Simulation summary

At the PET-OMat-S (machine-learned potential) level, PtPdSi (F-43m) shows a longitudinal speed of sound in a polycrystal of 4.343 km/s, a transverse speed of sound in a polycrystal of 1.740 km/s and an elastic Debye temperature of 234.4 K.

According to PBE, Zn6GaAl3O12 (Cm) (ε_[001] = +1%, uniaxial) has a volume of 11 Å³ per atom.

At the PET-OMat-S+D3(BJ) (machine-learned potential) level, wurtzite-derived magnesium germanium nitride shows a volume of 12 Å³ per atom.

At the HSE06@PBE level, Sn2GeSiO8 (Imm2) (-3.6% equibiaxial strain in (001)) shows a calculated band gap of 3.5 eV.

At the MACE-MPA-0 (machine-learned potential) level, CsLiTa2O6 (Fm-3m) shows a bulk modulus of 178 GPa.

At the PBEsol level, Ge3Si (P3m1) (-1.2% biaxial strain in the (0001) plane) shows an energy relative to the unstrained cell of 3.562 meV/atom and a mean in-plane stress, positive in tension of -2.276 GPa.

According to PET-OMat-S (machine-learned potential), Mn2Ir4HgGe (R-3m) has a volume of 15 Å³ per atom.

According to r²SCAN+rVV10, RuIrO4 (P-42_1m) has a density of states within about 0.4 eV of the Fermi level of 0.459 states/eV per atom.

According to r2SCAN, silver (+2% strain along the [001] axis, no transverse cell relaxation) has a density of states within about 0.2 eV of the Fermi level of 0.265 states/eV per atom and a mean Fermi velocity of 14.55 10⁵ m/s.

According to LDA, HfZr2S6 (P-3m1) (-2.4% equibiaxial strain in (10-10)) has a volume of 17 Å³ per atom.

According to r2SCAN, Ge3SeTe2 (C2/m) (at 1 gigapascals) has a lattice constant a of 7.131 Å, a lattice constant b of 12.36 Å, a lattice constant c of 7.121 Å, a density of 6.199 g/cm³, a mean distance to the nearest neighbour of 2.867 Å and a shortest distance from Se to its first shell of neighbours of 2.832 Å.

According to r²SCAN+rVV10, CdMnS2 (P3m1) (remark: not the ground state; doubtful: it includes the strain energy of another functional's geometry) has a formation energy of -0.9 eV per atom.

According to LDA, Cd2Mn3O8 (C2/m) (+1.5% equibiaxial strain in (010)) has a lattice constant a of 10.78 Å, a lattice constant b of 5.660 Å, a lattice constant c of 4.934 Å, a density of 6.052 g/cm³, a mean distance to the nearest neighbour of 1.915 Å and a shortest distance from O to its first shell of neighbours of 1.827 Å. In the lab, Cd2Mn3O8 (C2/m) shows a = 10.8, b = 5.8, c = 4.93 Å (powder X-ray diffraction, on the paper's own axes).

According to LDA, AlBSb2 (Pmma) has a volume of 25 Å³ per atom.

According to PBEsol, Na3PS4 (I-43m) (+4.5% uniaxial strain along [111]) has a lowest optical phonon at the zone centre (negative if imaginary) of 74.57 cm⁻¹, a mean electronic relative permittivity of 4.359, a long-wavelength refractive index (mean over directions) of 2.088 and a birefringence (extraordinary less ordinary index) of -0.017.

At the PBEsol level, HCoO2 (P-1) (cell parameters taken from HFeO2) shows a mean distance to the nearest neighbour of 1.586 Å and a mean distance from the Co site to its 6 nearest neighbours of 1.968 Å.

At the PBEsol level, Ta2Mo4CN5 (P3m1) (+2% equibiaxial strain in (0001)) shows a density of states within about 0.4 eV of the Fermi level of 0.414 states/eV per atom.

According to LDA, SnPbSeTe (P4/mmm) (ε_[001] = -1.5%, uniaxial) has a volume of 29 Å³ per atom.

At the PBEsol level, Si2GeO6 (C222) (+2% equibiaxial strain in (001)) (remark: doubtful) shows a hole mass (harmonic mean over directions) of 2.645 m_e.

According to PBE+U, KBiVO4 (R-3) has a volume of 19 Å³ per atom.

At the PBE level, titanium dioxide (P3_121) shows a formation energy of -3.0 eV per atom. In experiments on TiO2 (phase not stated), the formation enthalpy is -938 kJ/mol.

At the LDA level, Cd2SeTe (P-4m2) (remark: without LO-TO splitting) shows a highest zone-center phonon of 178 cm⁻¹.

At the GW (G0W0@PBE) level, GePb2O6 (C2) shows a calculated smallest direct gap of 0.745 eV.

At the PBEsol level, scandium tantalate (P-4m2) shows a lattice constant a of 3.482 Å, a lattice constant c of 5.138 Å, a density of 7.729 g/cm³, a mean distance to the nearest neighbour of 2.012 Å, a shortest distance from O to its first shell of neighbours of 1.976 Å and a longest distance from O to its first shell of neighbours of 2.048 Å.